Crystal & Functional & Lattice constant a [Å] & experiment \\
\hline
cubic pyrochlore Cd2O7Re2 & r2SCAN+D3 & 10.205 & a = 10.226 Å (cubic pyrochlore, 300 K, powder X-ray diffraction) \\